Calculated properties

r2SCAN gives hexagonal Ti6Al2C (titanium aluminum carbide) (space group P-62m, no. 189) a V/N of 15.0 A^3/atom.

r2SCAN predicts that monoclinic Br4Fr2ILi3 (space group Cm, no. 8) has a V/N of 34.0 A^3/atom.

Experiment gives VSb2 (I4/mcm) a volume of 20.18 Å³/atom (293 K, diffraction). SG4 predicts that tetragonal VSb2 (vanadium antimonide) (space group I4/mcm, no. 140) has a V/N of 19.4 A^3/atom.

Experimentally, unstrained BaFeO3 (R3m) has a volume of 13.08 Å³/atom (293 K, diffraction). HISS predicts that cubic perovskite BaFeO3 (+1.2% (111) biaxial strain) has a V/N of 12.4 A^3/atom.

SevenNet-0 (machine-learned potential) predicts that tetragonal CCr2LaSi2 (space group P4/mmm, no. 123) has a V/N of 14.7 A^3/atom.

HSE06 predicts that monoclinic BIn4P3Sb2 (space group Cm, no. 8) has a V/N of 25.5 A^3/atom.

PBEsol gives cubic Rh-In compound Rh3In (space group Pm-3m, no. 221) a V/N of 14.9 A^3/atom.

r2SCAN gives Mg4NiTl (space group I422) a V/N of 20.1 A^3/atom.

M06-SX predicts that tetragonal FeGeK2Te4 (space group I-42m, no. 121) (uniaxial strain ∥ [001]: -1%) has a V/N of 32.6 A^3/atom.

PET-OMat-S (machine-learned potential) predicts that AgNiP (space group F-43m) has a V/N of 15.2 A^3/atom.

MACE-MPA-0 (machine-learned potential) gives monoclinic NaCrTiS4 (sodium chromium titanium sulfide) (space group Cm, no. 8) (at 5 gigapascals) a V/N of 18.6 A^3/atom.

HSE06 gives half-Heusler GeNiZr (-1.5% (001) biaxial strain) a V/N of 16.3 A^3/atom.

Experimentally, NaInS2 (R-3m) has a volume of 20.76 Å³/atom (diffraction). PBEsol gives tetragonal NaInS2 (sodium indium sulfide) (space group I-42d, no. 122) a V/N of 26.2 A^3/atom.

r2SCAN gives Ag2HgSiS4 (space group I-42m) a V/N of 22.4 A^3/atom.

EAM (force field) gives monoclinic Ti-Cu-Al compound Ti2CuAl3 (space group Pm, no. 6) (remark: doubtful: it relaxed to a cell whose proportions differ from the given one's by over 8%) a V/N of 16.7 A^3/atom.

LDA predicts that zincblende AlP (space group F-43m, no. 216) (-2.4% (111) biaxial strain) has a V/N of 19.4 A^3/atom.